Calculated properties

Ge2 Sn1 Te4 [C2/m], biaxially strained by -2.4% in the (001) plane / GGA-PBEsol / volume per atom 28.3 Å3/atom
Cl1 La1 Ni1 O6 [P312] / HSE (remark: not the ground state) / volume per atom 11.8 Å3/atom
B4 Cr1 W3 [Imm2], ε_[100] = -1.5%, uniaxial / MACE-MPA-0 (machine-learned potential) / volume per atom 9.9 Å3/atom
Co1 Hf1 Mn1 Rh1 [F-43m] / PET-OMat-S (machine-learned potential) / volume per atom 14.9 Å3/atom
Ge4 Li1 Ti1 Zr4 [P4/m] / r²SCAN / volume per atom 18.4 Å3/atom
Ge1 Ti3 [Pm-3n] / optB88-vdW / volume per atom 15.9 Å3/atom
Mg1 Pb2 Se1 Te2 [I4/mmm] / PET-OMat-S (machine-learned potential) / volume per atom 31.8 Å3/atom
S1 Zn1 [P3m1] / HISS / volume per atom 19.6 Å3/atom; vs observed: S1 Zn1 (4-layer polytype, P63mc): volume 19.81 Å³/atom (diffraction)
C18H8N4Te2 [C2/m], biaxially strained by +1% in the (001) plane / HSE06+D3(BJ) / volume per atom 11.0 Å3/atom
TiSn2PtSe8 [Cm] / r²SCAN+rVV10 / volume per atom 24.1 Å3/atom
Nb1 O2 [C2/m] / r²SCAN / volume per atom 13.5 Å3/atom; vs observed: Nb1 O2 (I41/a): volume 11.72 Å³/atom (diffraction)
C1 N1 V1 Zr1 [R3m], ε_[0001] = -1%, uniaxial / r²SCAN / volume per atom 10.6 Å3/atom
orthorhombic Sb2Se3 [Pnma] / HSE06+D3 / volume per atom 27.8 Å3/atom; vs observed: volume 26.92 Å³/atom (diffraction)
stannite-type Cu2CdSnSe4, ε_[100] = -3%, uniaxial / vdW-DF / volume per atom 27.6 Å3/atom; vs observed: unstrained Cu2CdSnSe4 (I-42m): volume 24.26 Å³/atom (diffraction)
Ag1 Au1 [P21/m] / WC / volume per atom 17.2 Å3/atom
B3 V1 [R-3m] / PET-OMat-S (machine-learned potential) / volume per atom 7.9 Å3/atom